Calculated properties

GGA-PBE predicts that Mg1 Rh2 Sc1 Y4 in R-3m has a ρ_calc of 5.599 g cm⁻³, a mean nearest-neighbour distance of 3.050 Å, a unit-cell edge length a of 5.030 Å, a c lattice constant of 25.61 Å and a ⟨d⟩ from the Rh site to its 14 NNs of 3.335 Å.
SevenNet-l3i5+D3(BJ) (machine-learned potential) gives 3R-WS2 (biaxially strained by -2% in the (10-10) plane) a lowest optical phonon frequency at Γ (imaginary shown as negative) of 241.0 1/cm.
r²SCAN gives Ga1 In3 Se2 Te2 in F222 a V/N of 30 Å³/atom.
GGA-PBEsol predicts that CsCl in Pm-3m (-4.5% biaxial strain in the (110) plane) has a computed bandgap energy of 4.9 eV. In the lab, unstrained CsCl (Pm-3m) shows a band gap of 8.3 eV.
r²SCAN gives Ru2 Ti1 W1 in P4/mmm (biaxially strained by -4.5% in the (001) plane) a relative change in the (001) interplanar spacing of 5.813 %.
PW91+SOC gives Ge1 Si3 Sn2 in Imm2 (+1.5% axial strain in the [010] direction) a computed bandgap energy of 0.0 eV.
GGA-PBEsol gives Ga1 Sc6 Te2 in P-62m a mean density of states in a window of roughly ±0.2 eV centred on E_F of 1.187 states/eV per atom, a Hill shear modulus of 46.46 GPa, a Young's modulus (Voigt–Reuss–Hill average) of 116.0 GPa, a c11 of 139.4 GPa, a c12 of 55.88 GPa and a c13 of 48.92 GPa.
SevenNet-0 (machine-learned potential) predicts that In1 La1 Sb1 in I4_1md (remark: doubtful: it relaxed to a cell whose proportions differ from the given one's by over 8%) has a ΔH_f of -0.6 eV/atom.
GGA-PBE predicts that Rb4Au7Sn2 in R-3m (+1.5% biaxial strain in the (11-20) plane) has a mean density of states in a window of roughly ±0.4 eV centred on E_F of 0.263 states/eV per atom, a total energy per atom referenced to zero strain of 2.062 meV/atom and a mean in-plane stress σ_∥ (positive = tensile) of 0.661 GPa.
MACE-MPA-0 (machine-learned potential) predicts that Ru1 Si1 Zr1 in P-62m has a V/N of 16 Å³/atom. When it is measured, the volume is 15.78 Å³/atom (diffraction).
PET-OMAD-S (machine-learned potential) predicts that Hg2 S1 Se1 in Cm has a Hill shear modulus of 13.01 GPa, a Young's modulus (Voigt–Reuss–Hill average) of 36.04 GPa, a maximum zone-centre vibrational frequency of the computational cell of 258.7 1/cm, a Poisson's ratio (Voigt–Reuss–Hill average) of 0.386, a longitudinal acoustic velocity (polycrystalline average) of 2.979 km/s and a v_t (polycrystal) of 1.285 km/s.
mBJ gives Ag1 Hf2 O6 Sc1 in I-42m a conduction-band effective mass of 2.16 mₑ.
GGA-PBEsol gives Mn1 Pt1 in P4/mmm (remark: doubtful: the run may have ended in a false, metastable or unconverged electronic or spin state) a unit-cell edge length a of 2.742 Å, a c lattice constant of 3.696 Å, a ρ_calc of 14.94 g cm⁻³ and a mean nearest-neighbour distance of 2.679 Å. Experiment gives it a = 2.83 Å (β', CuAu I type (L1_0), primitive tetragonal cell).
GGA-PBEsol predicts that Ga2 In1 P3 in I-4m2 has a c33 of 120.0 GPa, a c44 of 56.34 GPa, a Poisson's ratio (Voigt–Reuss–Hill average) of 0.261, a Vickers hardness H_V from an empirical formula of 6.663 GPa, a longitudinal acoustic velocity (polycrystalline average) of 5.560 km/s and a v_t (polycrystal) of 3.162 km/s.
GGA-PBEsol predicts that C1 N1 Zr2 in P4/mmm has a ρ_calc of 7.066 g cm⁻³ and a mean nearest-neighbour distance of 2.305 Å.
RPBE gives Ag1 F2 H1 in R-3m a lowest optical phonon frequency at Γ (imaginary shown as negative) of 74.96 1/cm.